With PBEsol, harmonic, we obtain for Cs2SrPbI6 [P4/mmm] (element: Cs) a lowest Γ-point optical phonon frequency (PBEsol, negative if imaginary) of -26 cm⁻¹, a highest Γ-point phonon frequency without LO-TO splitting (PBEsol) of 154 cm⁻¹, a minimum phonon wavenumber over wave vectors that double the unit cell (DFT-PBEsol, negative when imaginary) of -27 cm⁻¹, a most negative imaginary-mode wavenumber calculated with the PBEsol functional (0 if none) of -27 cm⁻¹ and an upper edge of the PBEsol phonon spectrum of 164 cm⁻¹.

With PBEsol+DMFT at 600 K, we obtain for Cr3OsO8 [Pmmm] (double counting: following, kelvin: 600) a magnetic-ion contribution to the states at the poorer edge of the DMFT gap (0 if there is no gap or a wide band sets it) of 0.0 % and a mean persistent Cr moment (DMFT) of 2.8 Bohr magnetons.

With HSE06, we obtain for MnCrO4 [Cmcm] a calculated minimum direct energy gap of 1.23 eV.

Calculations on CoZrF6 [P-1] with PBEsol+U+V (U and V by linear response) yield a largest atomic magnetic moment from PBEsol+U+V of 2.65 Bohr magnetons.

With r2SCAN, we obtain for CaScAs2 [R-3m] (no spin) a volume per atom of 23.4 Å³/atom.

Calculations on C7P2O3 [P3] with r²SCAN+rVV10 yield a magnetic moment per atom of 0.00 μ_B/atom.

Calculations on LaMo2Si2C [P4/mmm] with r2SCAN yield a shear modulus μ of 108 GPa and an E-modulus of 269 GPa.

With r²SCAN+rVV10, we obtain for NaBeN [P4_2/mmc] a magnetic moment per atom of 0.00 μ_B/atom.

Calculations on CaY5CoI10 [P1] with r²SCAN+U+rVV10 yield a magnetic moment per atom of 0.00 μ_B/atom.

With r2SCAN, we obtain for La2MoO6 [R-3] a magnetic moment per atom of 0.00 μ_B/atom.

Calculations on CoTl8O [C2/m] with r2SCAN yield a ΔE_f of -0.16 eV/atom.

Calculations on Cs2Se [Pbca] (gap: HSE06) with the Bethe-Salpeter equation (on r²SCAN's bands, from HSE06's gap) yield an energy of the lowest optically active exciton (with E_g from HSE06) of 2.38 eV.

Calculations on Li2MnSn [F-43m] with r2SCAN yield a site magnetic moment (max.) of 4.16 Bohr magnetons, a saturation magnetization of 0.00 T and a ferromagnetic stabilization energy relative to the lowest competing magnetic order of -28 meV per magnetic atom.

Measurements on BaP2O6 (P212121) find a volume of 13.95 Å³/atom (293 K, diffraction). Calculations on BaP2O6 [C2] with r2SCAN yield a volume per atom of 15.2 Å³/atom.

Calculations on NaLaZn2Sn2 [P6_3/mmc] (no spin) with r2SCAN yield a ΔE_f of -0.45 eV/atom.

Calculations on Cs6Mo2O9 [Fm-3m] (no spin) with PBE yield a volume per atom of 31.0 Å³/atom.

With r2SCAN, we obtain for ThTl2In [P4/mmm] a density ρ of 11.50 g/cm³, a cohesive energy (E_coh) of 3.42 eV/atom and a density of states at the Fermi energy of 0.631 per eV per atom.

With HSE06, we obtain for NaLi2As [P6_3/mmc] a calculated E_g of 1.54 eV.

With PBE, we obtain for Ca2SbF4 [P-3m1] (compare: mixture) a PBE-optimized volume of 17.80 Å³/atom and a GGA-PBE formation energy E_form of -3.321 eV/atom.

Calculations on BiAuTe2 [R-3m] with r²SCAN+rVV10 yield a volume per atom of 28.1 Å³/atom.

Calculations on LiNbOsSi [F-43m] with PBE yield a magnetic moment per atom of 0.00 μ_B/atom.

With r²SCAN+rVV10, we obtain for Sc2ICl2 [C2/m] a density ρ of 3.81 g/cm³, an energy relative to competing phases of 26 meV per atom and a cohesive energy (E_coh) of 4.25 eV/atom.

With r2SCAN, we obtain for SrLa4Bi4Te [I4/mmm] a ΔE_f of -1.44 eV/atom.

With r²SCAN+rVV10, we obtain for AgSnCl7 [C2/m] a magnetic moment per atom of 0.00 μ_B/atom.

Calculations on Hf2Pd3 [P4/mmm] (compare: mixture) with RPBE against the same mixture yield an energy above the competing-phase mixture (RPBE) of 94 meV per atom.

Calculations on RbAu2IBr6 [P1] with r²SCAN+rVV10 yield a volume per atom of 33.7 Å³/atom.

Calculations on ScCuGa [Imm2] with r2SCAN yield a ΔE_f of -0.56 eV/atom.

With the free ion's multiplets, we obtain for ordered SmMg1.5Cd0.5 [P-3m1] a free-ion μ_eff of the f ion at 300 K of 1.6 Bohr magnetons.

Calculations on URh2B4 [Immm] (no spin) with r2SCAN yield a density ρ of 10.80 g/cm³, a cohesive energy (E_coh) of 6.24 eV/atom and a density of states at the Fermi energy of 0.779 per eV per atom.

With r2SCAN, we obtain for CdSbS2Cl [Pnma] a density ρ of 4.63 g/cm³, an energy relative to competing phases of -11 meV per atom and a cohesive energy (E_coh) of 2.90 eV/atom.

With r²SCAN+rVV10, we obtain for ordered Rb0.75Na0.25BeAs [Cm] a shear modulus μ of 13.5 GPa and an E-modulus of 33.9 GPa.

Calculations on LaGaGe [P3m1] with r2SCAN yield a density ρ of 6.56 g/cm³, an energy relative to competing phases of -28 meV per atom, a cohesive energy (E_coh) of 4.41 eV/atom and a density of states at the Fermi energy of 0.16 per eV per atom.